## MgCd2Zn3O6 in P3m1, -1% isotropic strain within the (0001) plane
LDA results
energy relative to the unstrained cell: 1.433 meV/atom
mean in-plane stress, positive in tension: -1.740 GPa

## Pb3ZrTi2O9 in P4mm
SevenNet-0 (machine-learned potential) results
elastic constant C44: 31.37 GPa

## chalcopyrite CuGaSe2, uniaxial [110] strain of +3%
CHGNet 0.3.0 (machine-learned potential) results
volume: 22.6 Å³/atom
experimental value: unstrained CuGaSe2 (I-42d): volume 21.76 Å³/atom (293 K, diffraction)

## 2H-CuAlO2 in P63/mmc
r2SCAN results
remark: without LO-TO splitting
highest zone-center phonon frequency: 862 cm-1
experimental value: CuAlO2 (rhombohedral delafossite, R-3m): highest zone-centre phonon 767.2 cm⁻¹ (Raman spectroscopy)

## ordered Ga0.8Al0.2P in I-4m2
PBE results
remark: without LO-TO splitting
highest zone-center phonon frequency: 445 cm-1

## MgSn5O6 in P4mm
MS2 results
mean electron effective mass: 0.35 m_e

## In2AlP3 in Cc
PBEsol results
volume: 23.6 Å³/atom

## In4GaAs5 in R3m, at 4 GPa
revPBE results
theoretical band gap: 0.00 eV
experimental value: In0.8Ga0.2As (alloy, zinc blende, F-43m): band gap 0.52 eV (film, 300 K, photoluminescence)

## Ti6IrAu in Pm-3, +3% uniaxial strain along [001]
PET-MAD-S 1.6 (machine-learned potential) results
energy relative to the unstrained cell: 7.043 meV/atom
uniaxial stress, positive in tension: 4.687 GPa

## CoCu in Pm-3m
SevenNet-l3i5 (machine-learned potential) results
remark: without LO-TO splitting
highest zone-center phonon frequency: 279 cm-1

## Cs6Fe2O5 in C2/m
PBE+U results
lattice constant a: 7.543 Å
lattice constant b: 12.58 Å
lattice constant c: 7.457 Å
β of the conventional cell: 95.10 °

## BaY2CoO5 in Immm
LDA+U results
net magnetic moment: 0.33 μB/atom

## inverse perovskite Sc3AlN, lattice parameters set to Sc3InN values
revTPSS results
density of states within about 0.2 eV of the Fermi level: 0.454 states/eV per atom

## SrCaZr2O6 in Cmmm
r²SCAN+rVV10 results
hole mass (harmonic mean over directions): 1.271 m_e
shear modulus (Hill average): 98.16 GPa
Young's modulus (Hill average): 245.1 GPa
Poisson's ratio (Hill average): 0.248
longitudinal speed of sound in a polycrystal: 7.657 km/s

## zinc blende MgSe
PBE results
bulk modulus: 44 GPa
experimental value: MgSe (Fm-3m): bulk modulus 62.8 GPa (powder, energy-dispersive X-ray diffraction under pressure)

## Cd2Zn3S3Se2 in R3m
PBEsol results
volume: 22.6 Å³/atom

## Hf3Bi in P63/mmc
PBEsol results
volume: 21.7 Å³/atom

## Mg5Se4Te in Imm2
PET-OMAD-S (machine-learned potential) results
formation energy: -1.13 eV/atom

## PtPd2NiSi4 in Pm, +1.5% uniaxial strain along [010]
PBE results
lattice constant a: 5.497 Å
lattice constant b: 3.556 Å
lattice constant c: 5.938 Å
density: 8.284 g/cm³
mean distance to the nearest neighbour: 2.395 Å
shortest distance from Si to its first shell of neighbours: 2.364 Å

## Li2TaNbO6 in R-3, -0.75% uniaxial strain along [0001]
SevenNet-l3i5 (machine-learned potential) results
volume: 11.0 Å³/atom

## LaTaO4 in P-4m2
HSE06@PBE results
theoretical smallest direct gap: 4.519 eV

## Hf3Nb3Al2C4 in P-3m1, uniaxial [0001] strain of -1.5%
PET-MAD-S 1.6 (machine-learned potential) results
energy relative to the unstrained cell: 2.800 meV/atom
uniaxial stress, positive in tension: -4.242 GPa

## MoSe2, 2D sheet
vdW-DF2 results
electron affinity: 4.54 eV

## InB2N2As in P3m1
r²SCAN+rVV10 results
density of states within about 0.2 eV of the Fermi level: 0.122 states/eV per atom